{"compound": "tetradymite-type Sb2SeTe2", "method": "rVV10", "unit cell dimension a [Å]": 4.302, "unit-cell edge length c [Å]": 30.469, "expt.": "a = 4.178, c = 29.896 Å (rhombohedral tetradymite, 300 K, hexagonal setting, powder XRD)"}
{"compound": "Pt", "method": "revTPSS", "net spin moment [Bohr magnetons per atom]": 0.00}
{"compound": "FK", "space_group": "Fm-3m, no. 225", "method": "PET-OMat, harmonic, on a structure that the potential relaxed and DFT didn't", "frequency of the q = 0 transverse optical mode [cm⁻¹]": 169, "expt.": "zone-centre TO phonon 189.7 cm⁻¹ (300 K)"}
{"compound": "Nowotny–Juza LiPZn", "method": "revPBE", "volume [Å³ per atom]": 16.3, "expt.": "volume 16.08 Å³/atom (diffraction)"}
{"compound": "orthorhombic BaBr2", "space_group": "Pnma", "method": "DFT-PBEsol", "volume [Å³ per atom]": 32.8, "expt.": "volume 33.90 Å³/atom (diffraction)"}
{"compound": "MgO", "method": "vdW-DF-cx", "unit cell dimension a [Å]": 4.230, "expt.": "a = 4.21 Å (powder, X-ray diffraction)"}
{"compound": "β-Ga2Se3", "space_group": "Cc, no. 9", "method": "AM05", "formation energy per atom [eV per atom]": -0.57, "expt.": "Ga2Se3 (phase not stated): formation enthalpy -406 kJ/mol (298 K, emf cell)"}
{"compound": "ferroelectric NNaO2", "method": "AM05", "volume [Å³ per atom]": 14.0, "expt.": "volume 13.83 Å³/atom (diffraction)"}
{"compound": "rock-salt LiBr", "space_group": "Fm-3m", "method": "revPBE", "highest zone-centre mode frequency (LO/TO splitting included) [cm⁻¹]": 310, "zone-center LO phonon frequency [cm⁻¹]": 310, "expt.": "zone-centre LO phonon 325 cm⁻¹ (NaCl type, infrared reflectivity oscillator fit)"}
{"compound": "spinel Cr2S4Zn", "space_group": "Fd-3m, no. 227", "method": "PBE0", "theoretical minimum direct band gap [eV]": 2.49}
{"compound": "C14 Laves phase Fe2Nb", "space_group": "P6_3/mmc, no. 194", "method": "HSE06+D3", "formation energy per atom [eV per atom]": 0.06, "expt.": "formation enthalpy -40.8 kJ/mol, or -0.141 eV/atom (C14 Laves (MgZn2 type), drop solution calorimetry)"}
{"compound": "Cl4Ta", "space_group": "C2/m, no. 12", "method": "MACE-MPA-0 (a learned potential that was trained on PBE), at its own relaxed structure and not DFT's", "remark": "in space group Immm", "volume [Å³ per atom]": 29.5, "expt.": "volume 24.57 Å³/atom (diffraction)"}
{"compound": "Hg3Te4Tl2", "space_group": "C2/c, no. 15", "method": "LAK", "formation energy per atom [eV per atom]": -0.18}
{"compound": "Cs2P2Se6Sn", "space_group": "P2_1/c, no. 14", "method": "r2SCAN, corrected for spin-orbit coupling", "theoretical energy gap [eV]": 2.25, "expt.": "band gap 2.06 eV (monoclinic)"}
{"compound": "otavite (CCdO3)", "method": "rVV10", "unit cell dimension a [Å]": 5.013, "unit-cell edge length c [Å]": 16.308, "expt.": "a = 4.919, c = 16.289 Å (calcite structure, powder, 300 K, energy-dispersive XRD)"}
{"compound": "InSb", "method": "r2SCAN+D3", "remark": "without LO-TO splitting", "highest optical phonon frequency at Γ [cm⁻¹]": 178, "expt.": "highest zone-centre phonon 179.5 cm⁻¹ (300 K, THz-TDS and far-FTIR reflectivity)"}
{"compound": "tetragonal O4Pb3", "method": "DFT (LDA)", "formation energy per atom [eV per atom]": -1.24, "expt.": "formation enthalpy -176 kcal/mol (298 K)"}
{"compound": "gamma-CuI", "space_group": "F-43m, no. 216", "method": "HSEsol", "εs": 6.4, "expt.": "static permittivity 6.5 (experimental value quoted from Hanson et al.)"}
{"compound": "B3KO9Zn4", "space_group": "P2/c, no. 13", "method": "DFT-HSE06", "theoretical energy gap [eV]": 4.70}
{"compound": "rock-salt NaBr", "space_group": "Fm-3m", "method": "BLYP", "elastic modulus C33 [GPa]": 32.1, "elastic modulus C44 [GPa]": 9.9, "elastic modulus C66 [GPa]": 9.9, "expt.": "C44 9.7 GPa (rock-salt, single crystal, 293 K)"}
{"compound": "zircon-type O4PTm", "method": "r2SCAN+D4", "remark": "the highest polar mode's", "frequency of the q = 0 transverse optical mode [cm⁻¹]": 1073}
{"compound": "Al2W3O12", "space_group": "Pbcn", "method": "PBE0", "theoretical minimum direct band gap [eV]": 7.03}
{"compound": "rhombohedral Br3Cr", "method": "HSE06+D3", "remark": "D3 may have made this false", "theoretical energy gap [eV]": 3.05, "expt.": "optical gap 1.48 eV (1.6 K, photoluminescence)"}
{"compound": "CsCl-type BrTl", "space_group": "Pm-3m, no. 221", "system": "on the r2SCAN+rVV10 structure", "method": "r2SCAN+rVV10 with independent particles and G0W0's gap, where absorption reaches 1 per μm", "theoretical optical bandgap (Eg^opt) [eV]": 3.29, "expt.": "band gap 2.68 eV (CsCl type, indirect)"}
{"compound": "brucite Mg(OH)2", "space_group": "P-3m1", "method": "BLYP, Reuss's bound, as under hydrostatic pressure", "bulk modulus [GPa]": 15, "expt.": "bulk modulus 39.6 GPa (brucite)"}
{"compound": "beta-BeI2", "method": "PBE+D3", "volume [Å³ per atom]": 32.2, "expt.": "volume 33.01 Å³/atom (diffraction)"}
{"compound": "Cd2EuP2", "space_group": "P-3m1, no. 164", "method": "r2SCAN+D3", "volume [Å³ per atom]": 22.7}
{"compound": "CeIn5Rh", "space_group": "P4/mmm, no. 123", "method": "DFT-r2SCAN", "volume [Å³ per atom]": 23.6}
{"compound": "willemite (O4SiZn2)", "method": "revPBE", "volume [Å³ per atom]": 13.2, "expt.": "volume 12.46 Å³/atom (diffraction)"}
{"compound": "CHf2In MAX phase", "method": "SCAN", "vL [km/s]": 4.88, "shear sound velocity [km/s]": 2.94, "Debye temperature (ΘD) [K]": 374, "expt.": "Debye temperature 330 K (211 MAX phase, calorimetric)"}
{"compound": "K2S5Sn2", "space_group": "C2/c, no. 15", "system": "on the r2SCAN+rVV10 structure", "method": "QSGW", "theoretical energy gap [eV]": 3.30, "expt.": "band gap 2.36 eV (monoclinic)"}
{"compound": "dolomite CaMg(CO3)2", "space_group": "R-3", "method": "r2SCANh, Reuss's bound, as under hydrostatic pressure", "bulk modulus [GPa]": 96, "expt.": "bulk modulus 94.9 GPa (dolomite, single crystal, 298 K, adiabatic)"}